Calculated properties

L10 iron platinum, (110) surface, d_slab = 9.5 Å by WC -> work function 4.8 eV
palladium (Pd), (111) surface, d_slab = 8.9 Å by WC -> work function 5.4 eV [experiment: work function = 5.55 eV ((111) face)]